Calculated properties

At the GGA-PBEsol level, YZrB₄ in P6/mmm, no. 191 ((2+2) SL) shows an enthalpy of formation of -0.9 eV/atom.

At the DFT-LDA level, Mo₄C₃ in R3m, no. 160 shows a N(E) within ~0.2 eV of EF of 0.539 states/eV per atom.

According to HSE, TaAg₂Cu₃ in P4mm, no. 99 (at a pressure of 4 GPa) has a cell volume per atom of 14 A^3/atom.

According to BEEF-vdW, CdAl₄P₄Te in R3m, no. 160 has a hole effective mass (harmonic mean over directions) of 0.393 mₑ.

At the vdW-DF3-opt2 level, In₂Al₂SbAs₃ in P4̄m2, no. 115 (+1.5% uniaxial deformation along [001], cell otherwise fixed) shows an energy relative to the unstrained structure of 1.333 meV per atom and a uniaxial stress (tension positive) of 1.058 GPa.

According to r2SCAN+SOC, CsCl-type LuZn has a cell volume per atom of 21 A^3/atom. In the lab, LuZn (Pm-3m) shows a volume of 21.27 Å³/atom (diffraction).

According to r²SCAN, SiB in R3m, no. 160 has a cell volume per atom of 10 A^3/atom.

According to r²SCAN, TaNb₂P₃ in Imm2, no. 44 (remark: without LO-TO splitting) has a highest optical phonon frequency at Γ of 400 cm-1.